First-principles data

GGA-PBEsol gives Pb3S2Se (010) (#71) (12.0 Å film) a mean distance to the closest neighbouring atom of 2.778 Å, a film thickness t from the outermost nuclear positions of 9.159 Å and a min. internuclear distance of 2.730 Å.

HSE06@PBE predicts that Sn4S5TeSe2 (#8) has a calculated bandgap energy of 0.52 eV.

LDA gives the (010) surface of BiSb3S2Te4 (Cm) (8.3 Å film) a calculated bandgap energy of 0.83 eV.

AM05 gives neutral Cu at an interstitial site (Cu_i) in Ga2AsSb (#156) (36-atom cell) an electronic DOS in a window of about ±0.4 eV centered on the Fermi energy of 0.169 states/eV per atom.

LDA gives a 2D sheet of MoSSe (#186) (1 layer) (remark: doubtful) an IP of 6.25 eV.

GGA-PBE gives the (110) surface of ZnTe (F-43m) (4.4 Å film) a conduction band minimum below the vacuum level of 3.09 eV. When ZnTe (zincblende, F-43m) is measured, the electron affinity is 3.53 eV (300 K).

PBE+D3(BJ) gives a neutral vacant Nb site (Va_Nb) in niobium oxide diiodide (#1) (32-atom cell) a calculated width of the largest electronic gap close to EF of 0.402 eV and a calculated highest occupied to lowest unoccupied eigenvalue gap of 0.267 eV. In the lab, NbOI2 (C2) shows an optical gap of 1.74 eV (nanostructure, 100 nm, optical absorption).

GGA-PBEsol gives Al substituting for Si (next to 4 C) in SiC (Pmma) (1 in 16) an electronic DOS in a window of about ±0.4 eV centered on the Fermi energy of 0.106 states/eV per atom.

r²SCAN predicts that Sn3Si3N8 (#6) (remark: doubtful) has a reciprocal of the direction-averaged inverse hole effective mass of 2.190 m_0.

r²SCAN gives a neutral vacant H site (Va_H) in manganite (HMnO2) (32-atom cell) a mean outward NN displacement Δr around the defect of 0.186 Å and a maximum atomic displacement in the host lattice of 0.297 Å.

GGA-PBE gives a neutral vacant Cd site (Va_Cd) in MgCdSSe (#156) (36-atom cell, from the pure elements) a formation energy E_f of 3.40 eV.

PBEsol+D3 predicts that the (110) surface of CuAlTe2 (I-42d) (6.5 Å film) has a calculated bandgap energy of 0.25 eV. In the lab, bulk CuAlTe2 (I-42d) shows a band gap of 2.06 eV (approximate).

r2SCAN+SOC gives Mo substituting for Hf in HfZrCN (R3m) (1 in 7) (remark: doubtful: it includes the strain energy of another functional's geometry) a substitution energy of 2.65 eV.

GGA-PBE predicts that HfCo2Si (110) (#123) (3.9 Å film) has an electronic DOS in a window of about ±0.2 eV centered on the Fermi energy of 1.230 states/eV per atom.

r²SCAN predicts that carbon (110) (#227) (5.0 Å film, hydrogen-capped) has a conduction band minimum below the vacuum level of 0.74 eV.

MACE-MPA-0 (machine-learned potential) predicts that CsRbCl2 (P4/mmm) has a cell volume per atom of 34.7 Å3/atom.

GGA-PBE predicts that a neutral vacant S site (Va_S) in wurtzite zinc sulfide (36-atom cell) has a mean outward NN displacement Δr around the defect of -0.202 Å and a maximum atomic displacement in the host lattice of 0.628 Å.

MACE-MPA-0 (machine-learned potential) predicts that a N dopant on a C site (N_C) (next to 6 Ta) in Ta4NbC5 (#12) (1 in 15) has a substitution energy of -0.76 eV.

vdW-DF-C09 predicts that a Sr dopant on a La site (Sr_La) (next to 2 In, 2 La, 12 Ru and 4 Si) in La2Ru6InSi3 (#25) (1 in 4) has an electronic DOS in a window of about ±0.4 eV centered on the Fermi energy of 0.816 states/eV per atom.

LDA gives Hf2Ti2N4BrCl3 (#6) (remark: doubtful: it includes the strain energy of another functional's geometry) an energy relative to the composition-weighted average of HfTiN2Cl2 and HfTiN2Br2 in their P21/m forms of 6.264 meV/atom.

GGA-PBEsol gives a Sc dopant on a Hf site (Sc_Hf) (site 2 of 2) in Hf4TiC5 (#12) (1 in 12) an electronic DOS in a window of about ±0.4 eV centered on the Fermi energy of 0.172 states/eV per atom.

GGA-PBEsol predicts that a neutral Sb-on-Al antisite (Sb_Al) (next to 3 As and 1 Sb) in Al3As2Sb (#8) (30-atom cell) has a calculated width of the largest electronic gap close to EF of 0.367 eV and a calculated highest occupied to lowest unoccupied eigenvalue gap of 0.336 eV.

r²SCAN predicts that Co2PtNi4 (#12) has a calculated bandgap energy of 0.00 eV.

HSE gives copper chromium disulfide (11-20) (#160) (7.0 Å film) a conduction band minimum below the vacuum level of 4.87 eV.